Computed values

Task: estimate the r2SCAN meta-GGA result for FePd<sub>2</sub>Ni<sub>4</sub> (C2/m, monoclinic).
Answer: net spin moment 0.93 μB/atom

Task: estimate the PBE+D3 result for the (001) surface of high-temperature clinoenstatite (MgSiO3) (C2/c) (7.4 Å film).
Answer: electron affinity χ 2.97 eV

Q: What does DFT (PBE) give for a (010) film of Ca2AgSi (about 8 Å thick (on the ordered crystal's own axes))?
A: The vacuum work function is 2.96 eV.

Task: estimate the vdW-DF-cx result for B2 TiRu (Pm-3m) (remark: doubtful: it includes the strain energy of another functional's geometry).
Answer: ΔH<sub>f</sub> -0.76 eV atom⁻¹
Experimentally, it has a formation enthalpy of -154 kJ/mol (by calorimetry).

Q: What does AM05 give for I<sub>Cl</sub> in a sheet of YCl (1 in 18) (remark: doubtful)?
A: The vacuum work function is 4.62 eV.

Task: estimate the DFT (PBE) result for a thin (10-10)-oriented layer of Ni (about 9 Å thick, with Cu for the outermost Ni).
Answer: vacuum work function 4.88 eV

Q: What does EAM (force field) give for NiMg (Pm-3m, cubic)?
A: The mean atomic volume is 16.7 Å^3/atom.

Task: estimate the DFT (PBE) result for B2 MgLa.
Answer: lattice parameter a 3.963 Å, calculated density 4.353 g/cc, mean nearest-neighbour distance 3.432 Å and minimum distance between any two atoms 3.432 Å
Measurements on it find a = 3.973 Å (CsCl type).

Q: What does DFT (PBE) give for neutral H<sub>i</sub> in IrO<sub>2</sub> (P4<sub>2</sub>/mnm, tetragonal) (24-atom cell)?
A: The near-Fermi-level density of states (DOS, window half-width ≈ 0.4 eV) is 0.461 states/eV per atom.

Q: What does DFT (PBEsol) give for a (10-10) slab of Al<sub>2</sub>Cu (P-3m1, trigonal) (12.3 Å film)?
A: The near-Fermi-level density of states (DOS, window half-width ≈ 0.2 eV) is 0.347 states/eV per atom.

Q: What does DFT (PBE) give for ordered Si<sub>0.5</sub>Ge<sub>0.5</sub> (P-6m2, hexagonal)?
A: The lattice parameter a is 3.949 Å and the length of lattice vector c is 13.03 Å.

Q: What does DFT (PBE) give for a (001) slab of Ta<sub>2</sub>VSi<sub>6</sub> (C222, orthorhombic) (6.5 Å film)?
A: The vacuum work function is 4.11 eV.

Q: What does PET-MAD-S 1.6 (machine-learned potential) give for PbCdSeTe (R3m, rhombohedral)?
A: The Voigt–Reuss–Hill shear modulus is 17.85 GPa, the polycrystalline Young's modulus (Hill) is 47.56 GPa, the elastic stiffness constant C<sub>11</sub> is 72.55 GPa, the elastic stiffness constant C<sub>12</sub> is 38.37 GPa, the elastic stiffness constant C<sub>13</sub> is 33.87 GPa and the elastic stiffness constant C<sub>33</sub> is 69.14 GPa.

Task: estimate the DFT (PBE) result for KLiTi4O8 (F-43m).
Answer: near-Fermi-level density of states (DOS, window half-width ≈ 0.4 eV) 0.372 states/eV per atom

Task: estimate the PET-OMat-S (machine-learned potential) result for Cd6SeSTe4 (Cm).
Answer: bulk modulus 38 GPa

Q: What does DFT-LDA give for rock-salt NbC?
A: The mean atomic volume is 10.8 Å^3/atom.
Experimentally, it has a volume of 11.16 Å³/atom (diffraction).

Q: What does PBE+D3(BJ) give for Pb substituting for Bi in BiSbBr6 (R3) (1 in 4)?
A: The lattice parameter a is 7.086 Å, the length of lattice vector c is 18.99 Å, the ⟨d⟩ from the doped site to its 6 NNs is 3.024 Å and the ΔV<sub>atom</sub>/V<sub>atom</sub> is -0.134 %.

Q: What does RPBE give for the (110) surface of antifluorite Li2Se (Fm-3m) (8.5 Å film)?
A: The computed E<sub>g</sub> is 3.46 eV.

Q: What does RPBE give for ScInO<sub>3</sub> (R-3, rhombohedral)?
A: The electron effective mass is 0.48 mₑ.

Q: What does r2SCAN+rVV10 give for W3MoSe3Te5 (Pm)?
A: The near-Fermi-level density of states (DOS, window half-width ≈ 0.4 eV) is 0.220 states/eV per atom.

Task: estimate the DFT (PBEsol) result for neutral Va<sub>P</sub> in LiFeP (P4/nmm, tetragonal) (24-atom cell).
Answer: near-Fermi-level density of states (DOS, window half-width ≈ 0.4 eV) 0.519 states/eV per atom, spin polarization near the Fermi level -29.96 %, net spin magnetic moment per cell 5.637 μ_B and largest local spin magnetic moment μ<sub>spin</sub> 1.586 μ_B

Task: estimate the DFT (PBE) result for neutral Va<sub>Ti</sub> in Ti<sub>2</sub>GaAs<sub>3</sub> (P-6m2, hexagonal) (24-atom cell).
Answer: near-Fermi-level density of states (DOS, window half-width ≈ 0.4 eV) 0.515 states/eV per atom

Q: What does DFT (PBEsol) give for Sr<sub>La</sub> (next to 3 Au and 4 Pt) in La<sub>2</sub>PtAu (Amm2, orthorhombic) (25% Sr)?
A: The lattice parameter a is 4.721 Å, the lattice parameter b is 3.988 Å, the length of lattice vector c is 10.89 Å, the ⟨d⟩ from the doped site to its 7 NNs is 3.142 Å and the ΔV<sub>atom</sub>/V<sub>atom</sub> is 0.950 %.

Q: What does r2SCAN meta-GGA give for ZnFe<sub>7</sub> (P4/mmm, tetragonal) (middle pair)?
A: The d<sub>min</sub>(Zn–Zn) is 4.075 Å.